Mg2Si (Fm-3m) by DFT-r2SCAN -> volume 21 Å³/atom; vs measured: volume = 21.34 Å³/atom (diffraction)
diamond cubic Si (Fd-3m) by DFT-PBEsol -> volume 20 Å³/atom; vs measured: volume = 20.02 Å³/atom (diffraction)
Co3PdSi4 (R3) by GFN1-xTB (tight binding) -> volume 12 Å³/atom
Cs2PbCdCl6 (P4/mmm) by PET-OMat-S (machine-learned potential) -> volume 34 Å³/atom
YLaSiGeO7 (P1) by DFT-r2SCAN -> volume 14 Å³/atom
Cd3HgSe2S2 (Pm) by PET-MAD-S 1.6+D3(BJ) (machine-learned potential) -> volume 27 Å³/atom
RuAl2N3 (Pmmn) by PET-OMAD-S (machine-learned potential) -> volume 9 Å³/atom
beta-GaS (P63/mmc) by PBE+D3(BJ) -> volume 22 Å³/atom; vs measured: volume = 21.57 Å³/atom (diffraction)
Hf3W3C5N (P31m) by DFT-r2SCAN -> volume 11 Å³/atom
Ag2S (Cmcm) by DFT-r2SCAN -> volume 20 Å³/atom; vs measured: Ag2S (P21/c): volume = 18.95 Å³/atom (diffraction)
B1 RbF by DFT-r2SCAN -> volume 22 Å³/atom; vs measured: volume = 22.43 Å³/atom (diffraction)
YScAl2N4 (Pmmm) by PET-OMat-S (machine-learned potential) -> volume 11 Å³/atom